First-principles data

Tc2FeB2 [P4/mbm] by DFT-r2SCAN -> largest atomic moment 2.85 μB, magnetisation 0.00 T, size of the spin polarisation at Fermi level 0.0 %, lead of parallel spins over the best other order -78 meV per magnetic atom
NaMgFeF<sub>6</sub> [#163] by r2SCAN+U -> largest atomic moment 4.13 μB, magnetisation 0.00 T, lead of parallel spins over the best other order -1 meV per magnetic atom
CuThCl<sub>6</sub> [#5] by DFT-r2SCAN -> largest atomic moment 0.59 μB, magnetisation 0.00 T, lead of parallel spins over the best other order -1 meV per magnetic atom
FeScO<sub>3</sub> [#62] by r2SCAN+U -> largest atomic moment 3.83 μB, magnetisation 0.00 T, lead of parallel spins over the best other order -184 meV per magnetic atom [experiment: FeScO3 (R3c): ordered moment 3.71 μB (for Fe, roughly, at 5 K)]
Sr2HfNbO6 (strontium hafnium niobium oxide) [No. 14] by DFT-r2SCAN -> largest atomic moment 0.32 μB, magnetisation 0.00 T, size of the spin polarisation at Fermi level 0.0 %, lead of parallel spins over the best other order -8.1 meV per magnetic atom
Ce<sub>2</sub>RuAl<sub>3</sub> [#166] by DFT-PBE -> largest atomic moment 0.30 μB, magnetisation 0.06 T, size of the spin polarisation at Fermi level 39 %, lead of parallel spins over the best other order 1 meV per magnetic atom
Rb2UBr6 (rubidium uranium bromide) [No. 12] by r2SCAN+rVV10 -> largest atomic moment 1.94 μB, magnetisation 0.00 T
DyMn6Ge6 [P6/mmm] by DFT-r2SCAN (remark: 4f moments left out) -> largest atomic moment 2.45 μB, magnetisation 0.00 T, size of the spin polarisation at Fermi level 0.0 %, lead of parallel spins over the best other order -18 meV per magnetic atom [experiment: ordered moment 9 μB (for Dy, 2 K, neutron diffraction)]
HgVF<sub>6</sub> [#2] by r2SCAN+U -> largest atomic moment 0.77 μB, magnetisation 0.00 T, lead of parallel spins over the best other order 0.0 meV per magnetic atom
CoCrAsO6 [P42nm] by DFT-PBE -> largest atomic moment 1.71 μB, magnetisation 0.28 T, size of the spin polarisation at Fermi level 100 %, lead of parallel spins over the best other order 7 meV per magnetic atom
MnNb2S4 [Pc] by r2SCAN+rVV10 -> largest atomic moment 4.14 μB, magnetisation 0.00 T, lead of parallel spins over the best other order -35 meV per magnetic atom
BaNi<sub>2</sub>MnO<sub>6</sub> [#149] by DFT-r2SCAN -> largest atomic moment 2.52 μB, magnetisation 0.00 T, lead of parallel spins over the best other order -15.5 meV per magnetic atom
CuMoF<sub>8</sub> [#4] by r2SCAN+U -> largest atomic moment 0.73 μB, magnetisation 0.00 T, lead of parallel spins over the best other order -60 meV per magnetic atom
Cr2TiO5 [C2/c] by DFT-r2SCAN -> largest atomic moment 2.31 μB, magnetisation 0.00 T, lead of parallel spins over the best other order -36 meV per magnetic atom
Sr2FeO4 [Cmce] by r2SCAN+U+rVV10 (remark: the magnetic order is undecided) -> largest atomic moment 3.39 μB, magnetisation 0.51 T, lead of parallel spins over the best other order 1 meV per magnetic atom [experiment: Sr2FeO4 (I4/mmm): ordered moment 2.65 μB (for Fe, 1.8 K, neutron powder diffraction)]
Fe2MoO4 [Imma] by r2SCAN+U -> largest atomic moment 3.47 μB, magnetisation 0.00 T, lead of parallel spins over the best other order -84 meV per magnetic atom [experiment: Fe2MoO4 (inverse spinel, Fd-3m): saturation moment per atom 0.0257 μB (0 K)]